## RuGa$_2$ [P4/mmm]
DFT (r2SCAN) results
net magnetic moment μ: 0.00 Bohr magnetons per atom

## elpasolite Rb$_2$KScF$_6$ [Fm$\bar{3}$m]
DFT (r2SCAN) results
shear modulus: 16 GPa
elastic modulus (E): 43 GPa

## SbHPOCl$_3$F$_6$ [Pnma]
r2SCAN+rVV10 results
net magnetic moment μ: 0.00 Bohr magnetons per atom

## Ba8Sb4H2O [I4/mmm]
diffusion Monte Carlo on cohesion (with LDA's fixed nodes, against r2SCAN) results
change in cohesive energy on going from DFT to diffusion QMC: -0.12 eV per atom

## Hf$_2$Co$_{17}$ [R$\bar{3}$m], (10$\bar{1}$4) surface plane
DFT (r2SCAN) results
surface energy σ: 2.47 J/m^2

## Th3AlC3 [P4/mmm], (102) surface
DFT (r2SCAN) results
workfunction: 3.70 eV

## BaHgS$_2$ [Pmc2$_1$]
DFT (r2SCAN) results
V/N: 28.4 Å3/atom
experiment: volume 27.86 Å³/atom (296 K, diffraction)

## titanium aluminium carbide 312 [P6$_3$/mmc], (20$\bar{2}$1) surface plane
DFT (r2SCAN) results
surface energy σ: 2.26 J/m^2